DFT results

crystal & space group & system & method & remark & result & measured \\
\hline
Sn2Ge2SSe3 & R3m & - & TPSSh & - & calculated bandgap energy 0.52 eV & - \\
titanium niobium ruthenium nitride (TiNb2RuN2) & Imm2 & at the lattice parameters of TiMo2RuN2 & HISS & - & density of states within about 0.2 eV of the Fermi energy 0.275 states/eV per atom & - \\
magnesium hafnium indium carbide (MgHf4InC2) & P-6m2 & - & SevenNet-0 (machine-learned potential) & - & wavenumber of the lowest-lying optical phonon at the Brillouin zone centre (negative if imaginary) 27.42 cm^-1 & - \\
yttrium tin nitride (Y2SnN2) & I4/mmm & - & hybrid DFT (HSE06) & - & density of states within about 0.2 eV of the Fermi energy 0.126 states/eV per atom & - \\
silver gallium selenide & P-4m2 & - & DFT (PBEsol) & - & volume 24.3 Å³ per atom & AgGaSe2 (I-42d): volume = 24.42 Å³/atom (diffraction) \\
MgHfPtPd & F-43m & - & PBEsol+DMFT & - & maximum long-time d-shell magnetic moment in the paramagnetic phase 0.012 μB; largest instantaneous d-shell moment m_inst 0.708 μB; quasiparticle mass renormalization 1.005 & - \\
Y-Zn-Co compound Y2ZnCo3 & R-3m & - & DFT (r2SCAN) & doubtful: it relaxed to a cell whose proportions differ from the given one's by over 8% & ΔH_f -0.18 eV atom⁻¹ & - \\
V2CIn & P6_3/mmc & - & hybrid DFT (HSE06) & - & ΔH_f -0.46 eV atom⁻¹ & - \\
Li-Tl compound Li3Tl & Fm-3m & 3 GPa & HSEsol & - & volume 16.3 Å³ per atom & Li3Tl (Fm-3m) at ambient pressure: volume = 18.55 Å³/atom (diffraction) \\
Ga3AlAs2Bi2 & Pmm2 & - & DFT (r2SCAN) & without LO-TO splitting & highest phonon wavenumber at q = 0 (without LO–TO splitting) 332 cm^-1 & - \\
Pd3In & Pm-3m & +1.6% uniaxial strain along [110], other dimensions held & DFT (r2SCAN) & - & average nearest-neighbor distance 2.828 Å; minimum first-shell coordination distance d_min of Pd 2.828 Å; largest Pd–ligand distance in the first coordination shell 2.873 Å & - \\
tantalum aluminum boride (Ta3AlB8) & P6/mmm & - & MS-B86bl & - & volume 9.1 Å³ per atom & - \\
dicobalt boride & I4/mcm & - & hybrid DFT (HSE06) & - & net spin moment 0.97 μB/atom & saturation moment per atom = 0.507 μB (printed per 3d atom) \\
TiSi2-type titanium digermanide & - & ε_biax = +1% in the (001) plane & PBEsol+DMFT & - & maximum long-time d-shell magnetic moment in the paramagnetic phase 0.090 μB; largest instantaneous d-shell moment m_inst 1.639 μB; quasiparticle mass renormalization 1.116 & - \\
manganese iron sulfide (MnFe2S4) & C2/m & - & hybrid DFT (HSE06) & - & calculated bandgap energy 0.00 eV & - \\
niobium titanium silicide (NbTiSi4) & C2/m & - & PET-OMAD-S (machine-learned potential) & - & ΔH_f -0.52 eV atom⁻¹ & - \\
MgLaCuP2 & P3m1 & -0.8% biaxial strain in the (11-20) plane & DFT (r2SCAN) & - & ε_⊥ (normal to the (11-20) plane) 0.520 % & - \\
ruthenium nickel silicide (RuNi3Si2) & P4mm & - & DFT (PBEsol) & - & density of states within about 0.2 eV of the Fermi energy 0.611 states/eV per atom; polarization-averaged intraband plasma energy 2.499 eV; in-plane Drude plasma frequency 2.346 eV; intraband plasma energy for polarisation parallel to the c axis 2.781 eV; bulk resistivity × MFP, directional mean 21.67 10⁻¹⁶ Ω m²; ρλ perpendicular to the c-axis 24.00 10⁻¹⁶ Ω m² & - \\
indium tin sulfide (In2SnS) & I-42d & ε_biax = +1.5% in the (001) plane & SOGGA & - & volume 30.4 Å³ per atom & - \\
Al3GaP2Sb2 & P-4m2 & - & rev-vdW-DF2 & - & directional harmonic mean hole mass ⟨1/m_h*⟩⁻¹ 0.195 m_0 & - \\
aluminum arsenate & P2/c & - & DFT (PBEsol) & - & static dielectric constant ε_0 12.1 & - \\
ZnCd5S3Se3 & R3 & - & MACE-MPA-0 (machine-learned potential) & - & Hill-averaged shear modulus G_H 15.54 GPa; Young's modulus (Voigt–Reuss–Hill average) 41.86 GPa; C11 65.71 GPa; C12 36.76 GPa; C13 30.64 GPa; C33 82.81 GPa & - \\
lithium strontium phosphide (LiSrP) & P-6m2 & ε_biax = +2.4% in the (11-20) plane & DFT (PBEsol) & - & energy difference ΔE with respect to the unstrained lattice 7.843 meV atom⁻¹; mean in-plane stress (negative in compression) 2.282 GPa & - \\
Al2BiSbO8 & Immm & - & DFT (PBEsol) & - & ΔH_f -1.93 eV atom⁻¹ & - \\